Simulation summary

compound; symmetry; case; lab value; theory; polycrystalline longitudinal elastic wave velocity vl [km s⁻¹]; transverse sound velocity vt of the polycrystalline aggregate [km s⁻¹]; Debye temperature from elastic constants [K]
rock-salt magnesium monosulfide; -; -; -; DFT (PBEsol); 7.526; 4.524; 575.4
MgPdBi; F-43m; -; -; PET-OMAD-S (machine-learned potential); 3.554; 1.695; 202.5
Al4AsP3; P-43m; -; -; PET-OMAD-S (machine-learned potential); 6.973; 3.851; 462.8
zinc-blende CdTe; F-43m; -; longitudinal speed of sound 3.4 km/s (zincblende, 300 K), transverse speed of sound 1.7 km/s (zincblende, 300 K), Debye temperature 162 K; DFT (PBEsol); 3.228; 1.559; 160.5
rock-salt caesium chloride; #225; -; "CsCl (CsCl type, Pm-3m): longitudinal speed of sound 2.82 km/s (286 K, Hill average from single-crystal constants, ultrasonic pulse), transverse speed of sound 1.594 km/s (286 K, Hill average from single-crystal constants, ultrasonic pulse); CsCl (Pm-3m): Debye temperature 175 K"; PET-OMAD-S (machine-learned potential); 2.611; 1.385; 133.8
Ru₃OsAl₈; #71; -; -; DFT (PBEsol); 7.138; 4.337; 596.0
CaB6; Pm-3m; -; Debye temperature 1085 K; PET-OMAD-S (machine-learned potential); 9.842; 5.447; 837.2
half-Heusler LiInSi; -; -; -; DFT (PBEsol); 5.206; 3.233; 392.0
K; Im-3m; at 6 GPa; "K (Im-3m) at ambient pressure: transverse speed of sound 1230 m/s (at 12 MHz), Debye temperature 90 K (approximate, from temperature dependence of 40K recoil-free fraction, Mössbauer f-factor); K (bcc, Im-3m) at ambient pressure: longitudinal speed of sound 2600 m/s, or 2.6 km/s (293 K)"; PET-OMAD-S (machine-learned potential); 3.857; 1.426; 142.5
Pb₂MoWO₈; #82; -; -; DFT (PBEsol); 3.766; 1.838; 250.7
rock-salt calcium monosulfide; -; -; -; MACE-MPA-0+D3(BJ) (machine-learned potential); 6.571; 3.929; 458.6
ScAlN2; R3m; +1% uniaxial strain along [1-100]; -; DFT (PBEsol); 8.460; 4.128; 596.8
ordered Ga₀.₅Al₀.₅P; #115; +2.4% biaxial strain in the (110) plane; -; DFT (PBEsol); 6.687; 3.896; 468.3
AlB₂N₂P; #119; +2.4% biaxial strain in the (001) plane; -; DFT (PBEsol); 11.34; 7.066; 1091
rock-salt rubidium chloride; -; -; longitudinal speed of sound 3.08 km/s (at 298 K), transverse speed of sound 1.62 km/s (B1, polycrystal), Debye temperature 165 K (calorimetric, low-temperature limit); DFT (PBEsol); 3.109; 1.710; 173.5
Mg3ZnO4; Pm-3m; -2% biaxial strain in the (001) plane; -; DFT (PBEsol); 8.643; 5.098; 801.7
TaNb₂; #227; -; -; PET-MAD-S 1.6 (machine-learned potential); 4.438; 1.897; 241.9
beta-trilithium nitride; -; +3% uniaxial strain along [1-100]; unstrained Li3N (alpha, hexagonal, P6/mmm): Debye temperature 670 K (single crystal, calorimetric, heat-pulse relaxation calorimetry); DFT (PBEsol); 8.339; 4.995; 804.3
LuLi; #221; -; -; PET-MAD-S 1.6 (machine-learned potential); 3.456; 1.803; 212.9
PbTe; Fm-3m; on the lattice of BaTe; "unstrained PbTe (cubic, Fm-3m): Debye temperature 125 K (single crystal); unstrained PbTe (rock-salt, Fm-3m): longitudinal speed of sound 2910 m/s (ultrasonic), transverse speed of sound 1610 m/s (ultrasonic)"; PET-OMAD-S (machine-learned potential); 2.153; 1.375; 129.6
GaB₃As₄; #215; -; -; DFT (PBEsol); 6.648; 4.107; 538.4
rock-salt ScS; Fm-3m; -; -; PET-OMAD-S (machine-learned potential); 6.976; 3.941; 507.3
CuAu-type In₀.₅Ga₀.₅P; -; -; -; DFT (PBEsol); 5.334; 2.992; 350.5
B2 MgAg; Pm-3m; at 10 GPa; -; PET-OMAD-S (machine-learned potential); 4.930; 2.428; 323.7